First-principles data

r2SCAN+rVV10 predicts that AuMgBa₂ (R3m) has a net magnetic moment of 0.00 μB/atom.
r2SCAN+U shifted to the HSE06 gap predicts that Mn₂CsP₆O₁₈ (P1̄) has a refractive index at 589 nm of 1.97, an onset of direct absorption at 10 per μm of 2.05 eV and a direct absorption at 589 nm of 27 per μm.
r2SCAN predicts that NaHgPO4 (Cmcm) (at 300 K) has a lattice thermal conductivity of 3.6 W/(m K), an isotopically pure lattice thermal conductivity of 3.6 W/(m K), a lattice thermal conductivity in 100 nm grains of 3.0 W/(m K), a lattice thermal diffusivity of 1.5 mm²/s and a heat capacity weighted anharmonic linewidth percent of frequency of 3.2.
HSE06 predicts that interstitial H (Hᵢ) in Al₂CaBa₂As₄ (C2/m) has a transition level above valence band (+1/-1) of 0.60 eV and a transition level below conduction band (+1/-1) of 0.23 eV.
r2SCAN gives Pt₃IrMg₄ (P4/mmm) a quadrupole coupling size (Ir) of 26.9 MHz and a highest NQR line (Ir) of 13.4 MHz.
r2SCAN predicts that Ag₂SrGeSe₂S₂ (C2) has a rms displacement at 298 K (Ge, a) of 0.103 Å, a rms displacement at 298 K (Ge, b) of 0.097 Å, a rms displacement at 298 K (Ge, c) of 0.108 Å, a rms displacement at 298 K (Se, a) of 0.131 Å, a rms displacement at 298 K (Se, b) of 0.114 Å and a rms displacement at 298 K (Se, c) of 0.118 Å.
r2SCAN + spin-orbit coupling gives conduction-band electrons in PdLaAs (P6₃/mmc) (remark: The undoped crystal's own electrons and holes change the coefficient by 10 μV/K or more up to 10²¹ per cm³ at 300 K, up to 10²¹ at 600 K and up to 10²¹ at 900 K, and the second set's often at heavier doping and lower temperature too. Those values, of which some even have their sign reversed, hang on the overlap, and on giving electrons and holes the same relaxation time. r2SCAN can close a real gap. HSE06 gives these bands no gap) a Seebeck coefficient at 900 K (doping 1e+18 per cm³) of 7 μV/K, a Seebeck coefficient at 900 K (doping 1e+19 per cm³) of 6 μV/K and a Seebeck coefficient at 900 K (doping 1e+20 per cm³) of -3 μV/K.
r2SCAN predicts that the Mössbauer hyperfine parameters of 193Ir in IrY₃Se₂ (Fddd) has a quadrupole splitting (Ir) of -0.77 mm/s, a field gradient Vzz (Ir) of -5.01 ×10²¹ V/m² and a field gradient's asymmetry (Ir) of 0.15.
r2SCAN predicts that Cu2HgSnSe2S2 (C2) has a rms displacement at 298 K (S, a) of 0.103 Å, a rms displacement at 298 K (S, b) of 0.108 Å and a rms displacement at 298 K (S, c) of 0.109 Å.
r2SCAN predicts that TaV4Sb4 (I4/m) has a Curie Weiss temperature of -280 K.
G0W0 and the Bethe-Salpeter equation, for the lowest exciton, which may be dark or indirect gives Sr₄V₂O₂₁Se₆ (Fdd2) (r2SCAN-optimized structure) a computed optical gap of 2.97 eV. In the lab, it shows a band gap of 2.66 eV (powder, UV-vis diffuse reflectance).
HSE06 + spin-orbit coupling predicts that holes in MoNa₅O₄N (Cmcm) (remark: The holes are so heavy that they may hop rather than move in bands, which the calculation assumes) has a Seebeck coefficient at 900 K (doping 1e+18 per cm³) of 924 μV/K, a Seebeck coefficient at 900 K (doping 1e+19 per cm³) of 726 μV/K, a Seebeck coefficient at 900 K (doping 1e+20 per cm³) of 528 μV/K and a Seebeck coefficient at 900 K (doping 1e+21 per cm³) of 330 μV/K.
r2SCAN gives α-SrCN2 (Pnma) (at 300 K) a median speed (heat carriers along the best direction) of 2.1 km/s and a median lifetime (heat carriers along the best direction) of 12 ps.
r2SCAN+rVV10 predicts that AuRbTe₄ (C2/c) has a quadrupole coupling size (Au) of 372 MHz and a highest NQR line (Au) of 187 MHz.
r2SCAN gives Al₂Ca₃ (P4₂/mnm) a plasma frequency of 1.15 eV, a rms Fermi velocity of 1.68 ×10⁵ m/s, a resistivity times mean free path of 70.5 ×10⁻¹⁶ Ω m², a lowest plasma frequency of 1.05 eV, a highest plasma frequency of 1.33 eV and a resistivity times mean free path along best axis of 53.5 ×10⁻¹⁶ Ω m².
r2SCAN predicts that HfAuN (Pmmn) has a quadrupole coupling size (Hf) of 1738 MHz and a highest NQR line (Hf) of 367 MHz.